Simulation summary

compound	symmetry	system	functional	remark	result	experiment
Ga5B3P8	R3m, rhombohedral	in the Ga5B3As8 lattice	HSE06	-	calculated minimum direct band gap 1.420 eV	-
KAgTiF6	P312, trigonal	-	BLYP	doubtful	average electron effective mass 6.02 m_0	-
Ni2InSn	Cmcm	-	rSCAN	-	electronic DOS in a window of about ±0.2 eV centered on the Fermi energy 0.276 states/eV per atom	-
Sn2GeSi5	Cmm2	-	HSE06	-	average electron effective mass 0.42 m_0	-
LiCu3O2	P2	-	PBEsol	without LO-TO splitting	top zone-centre optical mode 734 cm⁻¹	-
La4Pt4MgCd	C2/m, monoclinic	-	PBEsol	-	formation energy from the elements -0.9 eV per atom	-
GaBP2	R3m, rhombohedral	(0001) plane strained biaxially by +3%, remaining dimensions unchanged	GW (G0W0@r2SCAN)	-	calculated minimum direct band gap 1.843 eV	-
Ta2Ti2CN3	P3m1	on the lattice of Ta2W2CN3	HSE06	-	total magnetic moment per atom 0.2 μB per atom	-
α-SnS	-	(001) plane strained biaxially by -2.25%, remaining dimensions unchanged	r2SCAN	-	average nearest-neighbor distance 2.620 Å; minimum first-shell coordination distance d_min of Sn 2.620 Å; longest Sn–X distance (X = first-shell neighbor) 2.646 Å	-
SrInO6I	P312, trigonal	-	r2SCAN	-	formation energy from the elements -1.6 eV per atom	-
Ca2N2F	C2/c	-	HSE06	-	atomic volume 15 Å3/atom	-
TaPtSi	P63mc	-	PET-OMat-S (machine-learned potential)	-	atomic volume 16 Å3/atom	-
MgSc2O	R3m	-	r2SCAN+SOC	-	electronic DOS in a window of about ±0.2 eV centered on the Fermi energy 0.731 states/eV per atom	-
InB4NSb4	R3m, rhombohedral	-	PBEsol	without LO-TO splitting	top zone-centre optical mode 886 cm⁻¹	-
wurtzite ZnSe	-	-	r2SCAN	-	atomic volume 23 Å3/atom	volume 22.39 Å³/atom (diffraction)
Sc6Ir3Cu2Ag	Immm	-	PBEsol	-	bulk modulus B 137 GPa	-
SrCaN4	C2, monoclinic	uniaxial [010] strain of +2%	MACE-MPA-0 (machine-learned potential)	-	lowest ω_opt(Γ) (< 0 if imaginary) 59.18 cm⁻¹	-
WMoRhCu	Pmmm	-	HSE06	-	bulk modulus B 268 GPa	-
CsAuF4	Immm, orthorhombic	-	PBEsol	-	atomic volume 19 Å3/atom	-
MoPt3Al2	P4/mmm, tetragonal	in the MoRh3Al2 lattice	HSE06	-	electronic DOS in a window of about ±0.2 eV centered on the Fermi energy 0.460 states/eV per atom	-
Ga2GeTe	I-42d, tetragonal	-	r2SCAN	doubtful: two programs disagree under PBEsol	isotropic average of the lattice thermal conductivity tensor at 300 K 10.05 W/mK; lattice thermal conductivity κ_⊥ (normal to c) at 300 K 10.10 W/mK; κ_ph ∥ c at 300 K 9.963 W/mK; average κ_L at 300 K (isotopically pure) 10.35 W/mK	-
TiO2-II	Pbcn, orthorhombic	uniaxially strained by +2.4% along [010], zero transverse strain	PBEsol	-	lowest ω_opt(Γ) (< 0 if imaginary) 133.2 cm⁻¹; average electronic part of the relative permittivity 7.375; static refractive index n(0) averaged over directions 2.716	unstrained TiO2 (phase not stated): refractive index 2.58; unstrained TiO2 (rutile, P42/mnm): electronic permittivity 7.37 (weighted mean over directions)
TaO	Fm-3m	-	MS2	-	atomic volume 11 Å3/atom	volume 10.50 Å³/atom (diffraction)
2H-TaS2	-	uniaxial [11-20] strain of -1.5%	r2SCAN+D3(BJ)	-	atomic volume 19 Å3/atom	unstrained TaS2 (P63/mmc): volume 19.18 Å³/atom (diffraction)
Ru2AgCu3	Amm2, orthorhombic	under 1.5 GPa pressure	BEEF-vdW	-	atomic volume 14 Å3/atom	-
Sc3Pd2Ag	P4/mmm	-	HSE06	-	bulk modulus B 103 GPa	-
SrAlGaS2Se2	Ama2, orthorhombic	-	PBEsol	-	calculated band-gap energy 2.7 eV	-
Cs4Ag2CuAuTe4	Imm2, orthorhombic	-	LDA	doubtful: it includes the strain energy of another functional's geometry	formation energy from the elements -0.6 eV per atom	-
In2Ge2S7	C2/m, monoclinic	-	vdW-DF-cx	-	formation energy from the elements -0.3 eV per atom	-
KTlPdClBr3	Pm, monoclinic	-	r2SCAN+SOC	doubtful	harmonic mean of the directional hole effective masses 1.644 m_0	-
B2 PdCu	Pm-3m	-	sX-LDA	-	calculated band-gap energy 0.0 eV	band gap 0 eV (metallic, no gap)
PbGe	Cm, monoclinic	-	PBEsol	without LO-TO splitting	top zone-centre optical mode 216 cm⁻¹	-